Calculated properties

Sc₃GeO (space group #221) was studied in PBEsol, where its enthalpy of formation equals -1.62 eV atom⁻¹.

Within PET-MAD-S 1.6 (machine-learned potential), GaAlNP (space group #26) is found to have a minimum optical phonon frequency ω_min at the Γ point (imaginary modes negative) of 110.7 1/cm.

Within r²SCAN, SrPbSO₆ (space group #149) (remark: doubtful) is found to have a reciprocal of the direction-averaged inverse hole effective mass of 4.689 mₑ.

ordered Hg₀.₂₅Zn₀.₇₅Se₀.₅Te₀.₅ (space group #160) was studied in PBEsol+D3, where its enthalpy of formation equals -0.27 eV atom⁻¹.

Li4AgCl5 (space group R3m) was studied in r²SCAN, where its volume per atom equals 21.6 Å³/atom.

Within LDA, Ca2CoO3 (space group Immm) is found to have a magnetic moment per atom of 0.22 μB/atom.

Within PET-OMAD-S (machine-learned potential), ordered Si₀.₅Ge₀.₃₇₅Sn₀.₁₂₅ (space group #8) (biaxially strained by -2% in the (001) plane) (remark: without LO-TO splitting) is found to have a highest-frequency Γ mode without LO–TO splitting of 488 1/cm.

Within vdW-DF, Co2InB2 (space group Cmmm) is found to have a N(E) within ~0.4 eV of E_F of 0.528 states/eV per atom.

B2 NiMn (space group Pm-3m) (+1.5% uniaxial strain along [111]) was studied in r²SCAN+rVV10, where its magnetic moment per atom equals 2.41 μB/atom.

Within PBEsol, NbNi₂Ga (space group #71) is found to have a lattice constant a of 4.180 Å, a lattice constant b of 4.183 Å, a c lattice constant of 5.904 Å, a ρ_calc of 9.008 g/cm^3, an average distance from each atom to its closest neighbor of 2.557 Å and an average bond length from Nb to its 8 closest atoms of 2.559 Å.

Al₂Se₂Te (space group #71) was studied in PBEsol (remark: without LO-TO splitting), where its highest-frequency Γ mode without LO–TO splitting equals 320 1/cm.

Within SG4, Pb7C3 (space group Imm2) is found to have a volume per atom of 25.3 Å³/atom.

BeHgS2 (space group I-42d) was studied in TPSS, where its electron band mass equals 0.22 mₑ.

CdSe (cadmium selenide) (space group #160) was studied in r²SCAN (remark: without LO-TO splitting), where its highest-frequency Γ mode without LO–TO splitting equals 190 1/cm.

Within HSE03, ordered LiIn₀.₇₅Ga₀.₂₅ (space group #123) (cell parameters taken from Mg₄In₃Ga) is found to have a calculated band gap of 0.00 eV.

Within LDA, Mg2Zn3HgO6 (space group C2) is found to have an electron band mass of 0.20 mₑ.

Within rMS-RPBEl, V₂CuAl (space group #123) is found to have a volume per atom of 13.2 Å³/atom.

Within HSE06+D3(BJ), IrSnSe₄ (space group #12) (+1.6% equibiaxial strain in (100), other strain components zero) is found to have a N(E) within ~0.2 eV of E_F of 0.402 states/eV per atom, a strain energy of 6.608 meV/atom and an average in-plane stress (tensile positive) of 2.920 GPa.

Be₃ZnSe₄ (space group #215) (pressurized to 10 GPa) was studied in PET-OMat-S (machine-learned potential), where its volume per atom equals 16.8 Å³/atom.

NaAsS₂ (space group #6) was studied in PET-OMat-S (machine-learned potential) (remark: without LO-TO splitting), where its highest-frequency Γ mode without LO–TO splitting equals 408 1/cm.

half-Heusler ZrRuSb was studied in LDA, where its calculated band gap equals 0.00 eV.

Within LDA, VGe₂I₆ (space group #12) is found to have a volume per atom of 32.4 Å³/atom.

When CoFe (Pm-3m) is measured, the volume is 11.66 Å³/atom (diffraction). Within r²SCAN-L, alpha′-CoFe is found to have a volume per atom of 11.3 Å³/atom.

Mg2PtSi (space group P63/mmc) (on the lattice of Mg2PtAl) was studied in LDA, where its N(E) within ~0.2 eV of E_F equals 0.251 states/eV per atom.